Computed values

Task: estimate the HSE06@PBE result for antifluorite Rb2Se (space group Fm-3m) (-0.75% biaxial strain in the (001) plane).
Answer: calculated electronic band gap 2.65 eV

Q: What does DFT-r2SCAN give for AuCu3-type In3Y (space group No. 221) (under biaxial strain of -4.5% in the (001) plane)?
A: The ρ0 × λ (∥ c) is 12.97 10⁻¹⁶ Ω m², the E(ε) − E(0) is 42.03 meV/atom and the direction-averaged in-plane stress σip (positive for tension) is -6.002 GPa.

Q: What does AM05 give for alpha-titanium?
A: The density of states within about 0.2 eV of the Fermi energy is 1.082 states/eV per atom, the mean magnitude of the group velocity on the Fermi surface is 2.715 10⁵ m/s, the isotropically averaged Drude plasma energy is 3.910 eV, the basal-plane Drude plasma energy ħω_p is 3.875 eV, the Drude plasma energy ħω_p along the c axis is 3.979 eV and the ρ × λ (directional average) is 11.43 10⁻¹⁶ Ω m².
When it is measured, the plasma energy is 2.52 eV (Drude fit by eye to infrared optical constants).

Task: estimate the DFT-PBEsol result for NaAs3 (space group R-3m).
Answer: cell volume per atom 33.1 Å³ per atom

Task: estimate the rSCAN result for HfSiC2 (space group No. 160) (uniaxial ε_[0001] = +2%, ε⊥ = 0) (remark: doubtful).
Answer: conduction-band effective mass 0.62 mₑ

Task: estimate the WC result for antifluorite rubidium sulphide (space group No. 225) (P = 6 GPa).
Answer: calculated Eg^dir 3.151 eV

Task: estimate the DFT-r2SCAN result for hcp hafnium (space group No. 194).
Answer: ρ(300 K) 27.3 μΩ cm
Measurements on it find a resistivity of 29.4 μΩ cm (273 K, printed as conductivity).

Q: What does DFT-PBEsol give for Mg6Bi3Sb (space group Cm)?
A: The ρ_calc is 5.484 g/cc, the average nearest-neighbor distance ⟨dNN⟩ is 2.920 Å, the cell length a is 16.64 Å, the cell length b is 4.637 Å, the cell length c is 8.000 Å and the cell angle beta (conventional cell) is 118.7 deg.

Task: estimate the PET-OMat-S (machine-learned potential) result for hexagonal lanthanum(III) oxide (under biaxial strain of -2.4% in the (0001) plane).
Answer: E(ε) − E(0) 13.48 meV/atom and direction-averaged in-plane stress σip (positive for tension) -5.572 GPa

Task: estimate the DFT (LDA) result for Pb (metallic lead) (space group No. 225).
Answer: density of states within about 0.4 eV of the Fermi energy 0.503 states/eV per atom

Task: estimate the DFT-PBEsol result for ScAlN2 (space group P-4m2) (+2% biaxial strain in the (001) plane).
Answer: cell volume per atom 12.4 Å³ per atom

Task: estimate the DFT-r2SCAN result for Ru2AlTi (space group No. 123).
Answer: formation enthalpy -0.83 eV atom⁻¹

Task: estimate the DFT-PBEsol result for magnesite (magnesium carbonate) (space group No. 167).
Answer: calculated electronic band gap 4.96 eV

Task: estimate the DFT-PBEsol result for fcc palladium (+2.25% [110]/[001] shear strain).
Answer: density of states within about 0.2 eV of the Fermi energy 2.104 states/eV per atom, mean magnitude of the group velocity on the Fermi surface 2.975 10⁵ m/s, isotropically averaged Drude plasma energy 7.511 eV, ρ × λ (directional average) 4.026 10⁻¹⁶ Ω m², E(ε) − E(0) 1.657 meV/atom and τ_shear 1.701 GPa
Experiment gives unstrained Pd (Fm-3m) a plasma energy of 5.5 eV.

Task: estimate the DFT-PBEsol result for AlGaInP3 (space group No. 156) (+1.6% strain applied along the [0001] axis).
Answer: direction-averaged hole mass mh (harmonic mean) 0.235 mₑ, E(ε) − E(0) 2.327 meV/atom and uniaxial stress (tension positive) 2.187 GPa

Q: What does DFT-r2SCAN give for AlB2-type yttrium diboride?
A: The formation enthalpy is -0.64 eV atom⁻¹.